Simulation summary

Ta₁₀NiIr (P1̄) was studied in DFT-PBEsol, where its density of states within about 0.4 eV of the Fermi level equals 0.745 states/eV per atom, its shear modulus (Hill average) equals 80.27 GPa, its Young's modulus (Hill average) equals 215.3 GPa, its highest zone-centre vibration of the computed cell equals 194.6 cm⁻¹, its Poisson's ratio (Hill average) equals 0.341 and its longitudinal speed of sound in a polycrystal equals 4.421 km/s.

Pd₂Au (I4/mmm) was studied in DFT-r2SCAN, where its resistivity at 300 K equals 8.0 μΩ cm.

Within mBEEF, α-cobalt (P6₃/mmc) (+2% uniaxial strain along [1-100]) is found to have a net moment of 1.72 μB per atom. As measured, unstrained Co (hcp, P63/mmc) has a saturation moment per atom of 1.7 μB.

ordered In₀.₆₂₅Ga₀.₃₇₅As (R3m) was studied in DFT (LDA) (remark: doubtful: it includes the strain energy of another functional's geometry), where its energy of formation equals -0.22 eV per atom.

Within DFT-HSE06, MgBeSe₂ (P4̄m2) is found to have a computed band gap of 3.72 eV.

TiRhAs (P6̄2m) was studied in DFT-HSE06, where its volume equals 14.8 Å³ per atom. When TiRhAs (Pnma) is measured, the volume is 14.88 Å³/atom (diffraction).

magnesium thioaluminate (P4̄2m) was studied in DFT (LDA), where its highest zone-centre vibration of the computed cell equals 490.1 cm⁻¹.

Na₂SnCd₂Te₄ (C2/m) was studied in DFT-PBEsol, where its energy of formation equals -0.48 eV per atom.